crystal; space group; system; theory; remark; result; measured
AsHKNa; P3m1; -; MACE-MPA-0 (machine-learned potential); -; "C44 5.15 GPa; Poisson's ratio (Voigt–Reuss–Hill average) 0.323; aggregate compressional wave velocity V_P 3.610 km/s; speed of sound (shear waves, polycrystal) 1.845 km/s; elastic Debye temperature θ_D 210.0 K"; -
CaLaO6SrTa; Cm; -; HSE; -; E_form -3.2 eV per atom; -
lanthanum nickel phosphide LaNi2P2; I4/mmm; at a pressure of 6 GPa; vdW-DF2; -; calculated E_gap 0.0 eV; LaNi2P2 (I4/mmm) at ambient pressure: band gap = 0 eV (metallic, no gap)
intermetallic LuCuIn3; I4mm; -; PET-MAD-S 1.6 (machine-learned potential); -; lowest ω_opt(Γ) (< 0 if imaginary) 44.66 cm⁻¹; -
scandium aluminum nitride Sc7AlN8; P4/mmm; -; r²SCAN; -; E_form -2.1 eV per atom; -
KLi2F3; Immm; -; SevenNet-l3i5 (machine-learned potential); -; E_form -2.9 eV per atom; -
intermetallic SrInSn4; C2/m; -; GGA-PBEsol; -; density of states within about 0.4 eV of the Fermi energy 0.433 states/eV per atom; -
La3S3Se2TeTl3; Cm; [100], [010] shear strain component = +1.8%; r²SCAN+rVV10; -; "ΔE vs. the undeformed cell 0.767 meV/atom; shear stress τ 0.438 GPa"; -
intermetallic Ca2La2Zn; Cmcm; -; r²SCAN; -; average nearest-neighbor distance around La (CN = 12) 3.712 angstrom; -
Sn5GeAs6; Cm; -; rVV10; without LO-TO splitting; highest Γ-point phonon frequency 234 cm⁻¹; -
magnesium niobium silicide MgNb2Si2; P4/mbm; -; r²SCAN; -; density of states within about 0.2 eV of the Fermi energy 0.604 states/eV per atom; -
CaSeTe3Zn3; R3m; at a pressure of 6 GPa; r²SCAN; without LO-TO splitting; highest Γ-point phonon frequency 271 cm⁻¹; -
sodium lithium nitride Na2LiN9; C2/m; -; DFT-LDA; -; calculated E_gap 3.8 eV; -
Bi2CdN8P2Zn3; P1; lattice fixed to that of Zn3CdIn2P2N8; HSE; without LO-TO splitting; highest Γ-point phonon frequency 974 cm⁻¹; -
intermetallic Hf2VIn; P4/mmm; -; rSCAN; -; E_form -0.1 eV per atom; -
cesium potassium indium chloride Cs2KInCl6; R-3; -; r²SCAN; -; cell volume per atom 33 Å^3/atom; -
strontium telluride SrTe2; C2/c; -; B3PW91; -; calculated minimum direct band gap 1.303 eV; -
PbO2; I4/m; -3% uniaxial strain along [110]; HSE; -; "calculated minimum direct band gap 1.659 eV; ΔE vs. the undeformed cell 2.411 meV/atom; tension-positive uniaxial stress -1.346 GPa"; -
InLiSSe; I212121; under uniaxial strain of +1.5% in the [100] direction; GGA-PBEsol; -; cell volume per atom 24 Å^3/atom; -
cesium thallium lead chloride CsTlPb2Cl6; R3; -; GGA-PBEsol; -; "C13 18.37 GPa; C33 20.25 GPa; C44 8.80 GPa; Poisson's ratio (Voigt–Reuss–Hill average) 0.379; aggregate compressional wave velocity V_P 2.477 km/s; speed of sound (shear waves, polycrystal) 1.092 km/s"; -
lanthanum yttrium oxide LaYO3; P3m1; (0001) plane strained biaxially by -2.25%; r²SCAN; -; "ΔE vs. the undeformed cell 13.51 meV/atom; average of the two in-plane principal stresses (tension taken as positive) -6.424 GPa"; -
AgZn2AlO4; I-42m; -; HSE; -; cell volume per atom 12 Å^3/atom; -
TaWSiC3; P3m1; -; TM; -; density of states within about 0.2 eV of the Fermi energy 0.385 states/eV per atom; -
Br5K2P; I4mm; lattice fixed to that of K2PCl5; GGA-PBEsol; -; "relative permittivity ε_r (electronic contribution, averaged over directions) 4.526; orientationally averaged refractive index in the long-wavelength limit 2.127; birefringence (n_e − n_o) -0.312"; -
Au3F2H4K3; Cm; -; GGA-PBEsol; -; "relative permittivity ε_r (electronic contribution, averaged over directions) 3.422; orientationally averaged refractive index in the long-wavelength limit 1.850"; -
lithium palladium hydride LiPdH; P4/mmm; -; BEEF-vdW; -; E_form -0.3 eV per atom; -
CsSnTlCl6; P312; -; PET-MAD-S 1.6+D3(BJ) (machine-learned potential); -; cell volume per atom 37 Å^3/atom; -
hafnium titanium molybdenum silicide HfTiMo2Si4; Pm; -; PET-MAD-S 1.6 (machine-learned potential); doubtful: it relaxed to a cell whose proportions differ from the given one's by over 8%; lowest ω_opt(Γ) (< 0 if imaginary) 137.8 cm⁻¹; -
silver manganese aluminum oxide AgMn2AlO4; I-42m; -; PBEsol+DMFT; not the ground state; "maximum long-time d-shell magnetic moment in the paramagnetic phase 4.818 Bohr magnetons; instantaneous d-shell moment (maximum over sites) 4.837 Bohr magnetons"; -
intermetallic SrCaAl; P4/nmm; lattice fixed to that of SrCaZn; AM05; -; density of states within about 0.2 eV of the Fermi energy 1.067 states/eV per atom; -
intermetallic Hf2PdIn; P4/mmm; -; HSE; -; "C13 103.2 GPa; C33 175.8 GPa; C44 56.75 GPa; Poisson's ratio (Voigt–Reuss–Hill average) 0.356; aggregate compressional wave velocity V_P 3.749 km/s; speed of sound (shear waves, polycrystal) 1.771 km/s"; -
intermetallic Nb2GaAl3; R-3m; lattice fixed to that of Hf2GaAl3; PBEsol+DMFT; -; calculated E_gap 0.0 eV; -